| compound | symmetry | case | method | remark | result | experiment |
|---|---|---|---|---|---|---|
| BN | Fmm2 | sheet, 1 layer | r²SCAN | - | electron affinity 0.80 eV | BN (cubic, F-43m): electron affinity = -0.3 eV |
| copper germanium selenide | Cc, #9 | (010)-oriented surface, slab thickness = 11.8 Å | r²SCAN | - | theoretical band gap 0.32 eV | bulk Cu2GeSe3 (Cc): band gap = 0.81 eV (300 K, optical absorption edge) |
| ordered Ge1.5Si1.5N4 | R3, #146 | neutral silicon-site vacancy, supercell of 28 atoms | PBEsol | - | net μ_spin per cell 4 Bohr magnetons; maximum atom-resolved spin moment 0.484 Bohr magnetons | - |
| 2H-copper gallium oxide | - | manganese substituting for copper, sublattice concentration 1/8 | PBE | - | theoretical largest gap near EF 0.269 eV; theoretical HOMO-LUMO energy gap ΔEHL 0.000 eV | undoped CuGaO2 (phase not stated): optical gap = 3.6 eV (direct absorption edge, at F and L points) |
| ordered Hf0.5Zr0.5C | R-3m, #166 | (10-10)-oriented surface, slab thickness = 3.8 Å | PBE | - | E_vac − E_VBM 3.67 eV | - |
| LiSbO2 | P4mm, #99 | two-dimensional structure, 1-layer-thick film | r²SCAN | - | theoretical band gap 2.33 eV | - |
| PtSSe | P3m1, #156 | neutral sulfur-site vacancy (site 4 of 4), relative to the pure elements, supercell of 36 atoms | MACE-MPA-0 (machine-learned potential) | doubtful: it includes the strain energy of another functional's geometry | formation energy 0.95 eV | - |
| CoPdGeSi | P21, #4 | - | PBE | doubtful: it includes the strain energy of another functional's geometry | formation energy -0.27 eV/atom | - |
| BaSrCuO3 | Imm2, #44 | (010)-oriented surface, slab thickness = 4.0 Å | PBE | - | surface energy σ 0.87 J/m² | - |
| cubic titanium(IV) sulfide | - | (001)-oriented surface, slab thickness = 4.9 Å | PBE | - | theoretical lowest direct band-gap energy E_dir 0.918 eV | - |
| ordered Ga0.2Al0.8P0.2As0.8 | R3m, #160 | - | PBE | - | cell parameter a 4.022 Å; lattice constant c 49.21 Å | - |
| BeZn2S2Te | Imm2 | (010) surface, 3.9 Å film | PBEsol | doubtful: it includes the strain energy of another functional's geometry | surface energy σ 0.49 J/m² | - |